formula & symmetry & system & theory & result & experiment \\
\hline
orthorhombic aluminum trihydride & Pnnm, #58 & -1% uniaxial strain along [100] & PBEsol & a 5.365 Å; b-axis length 7.382 Å; unit-cell edge length c 5.747 Å; ρ 1.313 g/cm3; average nearest-neighbor distance 1.708 Å; shortest H nearest-neighbour distance 1.681 Å & AlH3 (Pnnm): a = 5.381, b = 7.356, c = 5.775 Å (293 K, diffraction, on the paper's own axes); unstrained AlH3 (R-3c): density 1.42 g/cm³ \\
HfTiB2 & P21/m & +0.5% biaxial strain in the (001) plane & PBE & a 4.788 Å; b-axis length 3.163 Å; unit-cell edge length c 6.355 Å; ρ 8.559 g/cm3; average nearest-neighbor distance 2.146 Å; shortest B nearest-neighbour distance 1.857 Å & - \\
hexagonal cadmium(II) telluride & - & - & PBE & a 4.675 Å; unit-cell edge length c 7.666 Å; ρ 5.493 g/cm3; average nearest-neighbor distance 2.866 Å; shortest Te nearest-neighbour distance 2.866 Å; maximum distance from Te to its first-shell neighbors 2.871 Å & a = 4.57, c = 7.47 Å (wurtzite, 298 K), density 5.9 g/cm³ (wurtzite, 300 K) \\
monoclinic LiCrSi$_{2}$O$_{6}$ & C2/c, #15 & spins ferromagnetic & r2SCAN & a 9.575 Å; b-axis length 8.604 Å; unit-cell edge length c 5.286 Å; ρ 3.435 g/cm3; average nearest-neighbor distance 1.688 Å; angle between the a and c axes of the conventional cell 110.4 deg & - \\